Calculations on AuZn (space group #194) with LAK yield a computed electronic band gap of 0.00 eV. Measurements on AuZn (CsCl type, Pm-3m) find a band gap of 0 eV (a metal, no gap). Calculations on VNbO₄ (space group #65) (+2% (001) biaxial strain) with PBEsol yield a net magnetization of 0.29 μB/atom. Calculations on ordered In₀.₂₅Al₀.₇₅P (space group #160) (+1.5% (101̄0) biaxial strain, out-of-plane dimension fixed) with PET-MAD-S 1.6+D3(BJ) (machine-learned potential) yield a strain-induced change in total energy of 5.587 meV per atom and a mean in-plane stress (negative in compression) of 2.678 GPa. With r²SCAN, we obtain for KLi₂AuO₂ (space group #1) (remark: doubtful: it includes the strain energy of another functional's geometry) an enthalpy of formation of -1.34 eV atom⁻¹. With PBE, we obtain for Hf₅CN₄ (space group #166) (-1.6% (0001) biaxial strain) a unit-cell edge length a of 3.173 Å, a cell length c of 39.97 Å, a density ρ of 13.73 g cm⁻³, a nearest-neighbor distance averaged over all atoms of 2.254 Å, a smallest first-neighbour distance of hafnium of 2.249 Å and a distance from hafnium to the furthest atom in its first coordination sphere of 2.303 Å. Calculations on ScNb₂AsS₄ (space group #164) with vdW-DF-C09 (remark: doubtful) yield a N(E) within ~0.2 eV of EF of 0.257 states/eV per atom. With PBEsol, we obtain for ZnSnBi₂ (space group #160) (+1.5% [112̄0]/[0001] shear strain) a nearest-neighbor distance averaged over all atoms of 2.772 Å, a smallest first-neighbour distance of zinc of 2.676 Å and a distance from zinc to the furthest atom in its first coordination sphere of 2.830 Å. Calculations on In2Ga3AlN6 (space group Pm) (+1.5% biaxial strain in the (001) plane) with PBE yield a strain-induced change in total energy of 5.521 meV per atom and a mean in-plane stress (negative in compression) of 4.598 GPa. With revTPSS, we obtain for Na₄FeO₃ (space group #9) (-1% strain applied along the [001] axis) a maximum local spin moment of 3.358 Bohr magnetons. Calculations on SrCo₂As₂O₈ (space group #2) with r²SCAN yield a maximum local spin moment of 2.680 Bohr magnetons. With SevenNet-0 (machine-learned potential), we obtain for Fe₅Ni₃ (space group #21) (+2% (001) biaxial strain) a cell volume per atom of 11.7 Å³ per atom. With HSE06, we obtain for KLaCrO₃ (space group #5) a maximum local spin moment of 2.746 Bohr magnetons. With GFN1-xTB (tight binding), we obtain for CaF2-type nickel disilicide (ε = +3.6% along [001], all other strain components zero) a minimum optical phonon frequency ω_min at the Γ point (imaginary modes negative) of 126.5 cm^-1. Calculations on hcp vanadium (space group #194) with r²SCAN yield a computed electronic band gap of 0.00 eV. In the lab, V (Im-3m) shows a band gap of 0 eV (a metal, no gap). With PBEsol, we obtain for a two-dimensional (2D) nanosheet of ordered W₀.₅Mo₀.₅Te₂ (ε_biax = +0.5% in plane) a strain-induced change in total energy of 0.445 meV per atom and a mean in-plane stress (σxx + σyy)/2 (negative in compression) of 0.555 N/m. Calculations on ordered Si₂.₅Sn₀.₅C₂ (space group #160) (pressurized to 20 GPa) with revTPSS yield a N(E) within ~0.2 eV of EF of 0.261 states/eV per atom. With HSE06@PBE, we obtain for CdZn3S4 (space group P3m1) a computed smallest valence-to-conduction band gap at the same k-point of 2.678 eV. In the lab, Cd0.25Zn0.75S (alloy, P63mc) shows a band gap of 3.2 eV (film, optical absorption). Calculations on Fe₃Pt₄Ni₅ (space group #47) (-1.2% strain applied along the [001] axis) with PBEsol yield a net magnetization of 1.13 μB/atom. With PET-OMat-S (machine-learned potential), we obtain for CuPt-ordered InGaSb2 (space group R3m) (+2.4% biaxial strain in the (0001) plane, other dimensions held) (remark: without LO-TO splitting) a highest phonon wavenumber at q = 0 (without LO–TO splitting) of 183 cm^-1. Calculations on TiVO4 (space group Cm) (+2.4% biaxial strain in the (010) plane) with PBE yield a cell volume per atom of 12.2 Å³ per atom. With r2SCAN+D3(BJ), we obtain for β-germanium(IV) nitride (initial structure: P63) a computed smallest valence-to-conduction band gap at the same k-point of 2.230 eV. With GW (G0W0@PBE), we obtain for ordered Mg₀.₇₅Zn₀.₂₅O (space group #166) a computed smallest valence-to-conduction band gap at the same k-point of 5.144 eV. With PBEsol, we obtain for a two-dimensional (2D) nanosheet of carbon (C) (ε_biax = -0.5% in plane) a strain-induced change in total energy of 2.495 meV per atom and a mean in-plane stress (σxx + σyy)/2 (negative in compression) of -2.187 N/m. Calculations on ordered Na₀.₅Li₀.₅Ba₃N (space group #187) with r²SCAN (remark: doubtful: it includes the strain energy of another functional's geometry) yield an enthalpy of formation of -0.34 eV atom⁻¹. Calculations on Cr₄ZrMo₃N₈ (space group #8) (-2.4% strain applied along the [010] axis) with PBEsol yield a unit-cell edge length a of 22.16 Å, a unit-cell parameter b of 2.734 Å, a cell length c of 4.888 Å, a density ρ of 8.030 g cm⁻³, a nearest-neighbor distance averaged over all atoms of 2.040 Å and a smallest first-neighbour distance of zirconium of 2.182 Å. Calculations on ordered In₀.₅Ga₀.₅N (space group #166) with HSE06@PBE yield a computed electronic band gap of 1.54 eV. As measured, In0.5Ga0.5N (alloy, wurtzite, P63mc) has a band gap of 1.75 eV (film, 295 K, optical absorption). With PBEsol, we obtain for ordered Hf₀.₅Ti₀.₅O₂ (space group #4) (+2% strain applied along the [001] axis) a cell volume per atom of 10.6 Å³ per atom. Calculations on NbW₂Al (space group #225) with PBE yield a B0 of 212 GPa. With r²SCAN, we obtain for RbGe2AsBr2 (space group P-6m2) a minimum optical phonon frequency ω_min at the Γ point (imaginary modes negative) of 45.05 cm^-1. Calculations on Ta₂Cr₃NbC₆ (space group #47) (+0.75% strain applied along the [010] axis) with PET-OMat-S (machine-learned potential) yield a strain-induced change in total energy of 0.892 meV per atom and a uniaxial normal stress (compression negative) of 3.580 GPa. With PET-OMat-S+D3(BJ) (machine-learned potential), we obtain for ordered In₀.₇₅Ga₀.₂₅Te₀.₂₅Se₀.₇₅ (space group #156) (+2.4% (0001) biaxial strain) a strain-induced change in total energy of 7.877 meV per atom and a mean in-plane stress (negative in compression) of 1.725 GPa. Calculations on ZnSiO3 (space group Imm2) with SevenNet-l3i5+D3(BJ) (machine-learned potential) yield an enthalpy of formation of -2.14 eV atom⁻¹. In experiments on ZnSiO3 (phase not stated), the formation enthalpy is -294.6 kcal/mol (298 K).